First-principles data

## orthorhombic YFeO3
r2SCAN0 results
remark: without LO-TO splitting
highest Γ-point phonon frequency: 698 cm^-1

## NaMnF3 in Pnma
PBE+D3 results
C33: 90.0 GPa
C44: 21.0 GPa
C66: 25.4 GPa

## fluorite-type SrCl2 in Fm-3m, no. 225
vdW-DF3-opt2 results
enthalpy of formation: -2.74 eV per atom
experimental value: formation enthalpy = -2.86 eV/atom (standard enthalpy, from Born-Haber cycle data)

## orthorhombic ZnGeN2 in Pna2_1, no. 33
HSEsol results
mean atomic volume: 11.1 Å3/atom
experimental value: volume = 11.40 Å³/atom (diffraction)

## MnGeP2 chalcopyrite
revTPSS results
unit-cell parameter a: 5.543 Å
c-axis length: 10.464 Å

## trigonal Te in P3121
r²SCAN results
calculated minimum direct band gap: 0.45 eV
experimental value: band gap = 0.34 eV (crystalline Te)

## fayalite (Fe2SiO4)
HSE results
enthalpy of formation: -2.17 eV per atom
experimental value: formation enthalpy = -1480 kJ/mol (orthorhombic)

## Na6Si3OS8 in P2_1/c, no. 14
PBE0 results
unit-cell parameter a: 6.837 Å
b lattice parameter: 14.394 Å
c-axis length: 17.575 Å
lattice angle β: 111.62 degrees

## Eu in Im-3m
r2SCAN+rVV10 results
remark: in its own antiferromagnetic order
magnetic moment per atom: 0.00 μB per atom

## cubic NaClO3
AM05 results
shear modulus (isotropic average): 12.1 GPa
polycrystalline elastic modulus E: 30.3 GPa
polycrystalline Poisson's ratio ν: 0.256
C11: 39.8 GPa
C12: 11.2 GPa
C13: 11.2 GPa
experimental value: shear modulus = 13.8 GPa (cubic, 298 K, Hill average of single-crystal constants, ultrasonic pulse), Poisson's ratio = 0.277 (cubic, 298 K, Hill average of single-crystal constants, resonance), C11 = 50.9 GPa (cubic, single crystal), C12 = 14.1 GPa (single crystal, 293 K, ultrasonic)

## A15 Mo3Al
optB88-vdW results
enthalpy of formation: -0.23 eV per atom

## tolbachite (CuCl2)
optB88-vdW results
spin moment per Cu atom: 0.46 μ_B
experimental value: ordered moment = 0.5 μB (monoclinic layered, for Cu, 2 K, neutron powder diffraction)

## pyrochlore Yb2Ti2O7
RPBE results
shear modulus (isotropic average): 85.5 GPa
polycrystalline elastic modulus E: 217 GPa
polycrystalline Poisson's ratio ν: 0.271
C11: 289 GPa
C12: 92.6 GPa
C13: 92.6 GPa

## Ba5In4Te4S7 in Imm2, no. 44
GGA-PBE results
unit-cell parameter a: 4.422 Å
b lattice parameter: 39.708 Å
c-axis length: 7.468 Å
experimental value: a = 4.376, b = 39.11, c = 7.345 Å (293 K, diffraction, on the paper's own axes)

## K2S in Fm-3m
HSE06+D3 results
unit-cell parameter a: 7.239 Å
experimental value: a = 7.39 Å (fluorite, X-ray diffraction)

## orthorhombic CsPbBr3, on the r2SCAN+rVV10 structure
G₀W₀@r2SCAN results
calculated minimum direct band gap: 3.67 eV